* (010)-oriented ordered ZrSi0.5Ge0.5 surface (space group P21/m, #11), 3.9 Å film: DFT (PBE) computed band gap 0.00 eV
* (010)-oriented PtPdGe2 surface (space group Pmn21, #31), 11.6 Å film: DFT (PBE) work function 4.59 eV
* HfSn2S6 (space group R-3): PET-OMat-S+D3(BJ) (machine-learned potential) lowest optical phonon at the zone centre (negative if imaginary) 38.77 cm⁻¹
* ordered ZnSe0.5Te0.5 (space group P3m1, #156): WC elastic constant C44 19.03 GPa
* ordered InGa0.5Al0.5O3 (space group R3, #146): DFT (PBE) volume 11.1 Å³ per atom
* Ge3Si2C (space group Imm2), (100) surface, 9.1 Å film: PW91 (remark: doubtful: so small a gap may close between the k-points) computed band gap 0.03 eV
* (001)-oriented FeB4 surface (space group Pnnm, #58), 7.5 Å film: r2SCAN meta-GGA (remark: doubtful: it includes the strain energy of another functional's geometry) surface energy 2.64 J/m²
* InGa2Al3N6 (space group P3m1, #156), V_{Al}× defect (site 2 of 3), 36-atom cell, from the pure elements: DFT-LDA (remark: doubtful: it includes the strain energy of another functional's geometry) defect formation energy 9.05 eV
* SbVSe4 (space group P-6m2, #187), Ti_{V} defect, 1 in 4: SevenNet-0 (machine-learned potential) (remark: doubtful: it includes the strain energy of another functional's geometry) substitution energy -1.60 eV
* cubic Laves phase TiCo2, Mn_{Ti} defect, 1 in 8: TPSS spin polarisation near the Fermi level -25.19 %, net spin moment of the cell 11.57 μB, largest spin moment on one atom 3.111 μB
* GaAlNP (space group P3m1, #156), Cu_{i}× defect, 36-atom cell, from the pure elements: RPBE (remark: doubtful: it includes the strain energy of another functional's geometry) defect formation energy 2.31 eV
* orthorhombic TlI, sheet, 1 layer: rev-vdW-DF2 ionization potential 5.38 eV [observed: TlI (Cmcm): ionisation energy = 5.6 eV (photoelectric emission)]
* MoVS2Se2 (space group P3m1), Br substituting for Se (next to 3 Mo), 1 in 8: PBE+D3(BJ) substitution energy 0.54 eV
* Hf3SnSe8 (space group P-3m1), neutral Hf vacancy, 36-atom cell: rev-vdW-DF2 density of states within about 0.4 eV of the Fermi level 0.434 states/eV per atom
* As, Te_{As} defect in a sheet, 1 in 32: MS2 (remark: doubtful) electron affinity 4.03 eV
* (110)-oriented HfPdBi surface (space group I4mm, #107), 14.3 Å film: rev-vdW-DF2 surface energy 1.20 J/m²
* CrBr2 (space group C2/m, #12), sheet, 4 layers: DFT-LDA (remark: not the ground state) work function 4.93 eV
* ordered CdS0.5Se0.5 (space group Cm, #8), V_{S}× defect (site 1 of 3), 36-atom cell: DFT-LDA computed widest gap near the Fermi level 1.127 eV, computed gap between filled and empty levels 1.127 eV
* NbTiO4 (space group Cm, #8): r2SCAN meta-GGA volume 12.7 Å³ per atom
* (001)-oriented CdO surface (space group Fm-3m, #225), 11.7 Å film: SevenNet-l3i5 (machine-learned potential) surface energy 0.52 J/m² [observed: CdO (Fm-3m): mean surface energy = 0.5 J/m² (rough surface enthalpy from heat of dissolution of powder, heat of solution calorimetry)]
* HfSiTe (space group P4/nmm), (100) surface, 3.7 Å film: DFT (PBE) work function 4.37 eV
* Ni3PdGeSi3 (space group Pm, #6): DFT-LDA (remark: doubtful: it includes the strain energy of another functional's geometry) energy of mixing from Ni4GeSi3 and Pd4GeSi3 in the Pm structure 20.27 meV/atom
* Mg5ZnO6 (space group C2/m, #12), V_{O}× defect (next to 6 Mg), 36-atom cell, from the pure elements: SevenNet-0+D3(BJ) (machine-learned potential) defect formation energy 7.73 eV
* ScCoSi (space group Pnma), (010) surface, 7.9 Å film: DFT-LDA work function 4.38 eV
* Mg2Si, (111) film, about 15 Å thick: DFT (PBEsol) ionization potential 3.32 eV
* 2H-MoTe2: HSE06@PBE computed band gap 1.09 eV [observed: band gap = 1.0 eV (2H)]
* Pd3P2S8 (space group P-3m1, #164), sheet, 3 layers: HSE06@PBE computed smallest direct gap 2.806 eV
* (110)-oriented L21 NbRu2Al surface, 4.3 Å film: DFT-LDA surface energy 2.77 J/m²
* Pt2SeTe3 (space group Cm), (010) surface, 4.0 Å film: MACE-MPA-0 (machine-learned potential) surface energy 0.37 J/m²
* (110)-oriented TiRhCoAl surface (space group P4mm, #99), 8.5 Å film: DFT (PBEsol) surface energy 1.86 J/m²
* TiV2H4 (space group I41/a): DFT-LDA (remark: doubtful: it includes the strain energy of another functional's geometry) energy of formation -0.45 eV per atom
* HfSSe, sheet: HSE06 hybrid DFT computed widest gap near the Fermi level 1.346 eV, computed gap between filled and empty levels 1.346 eV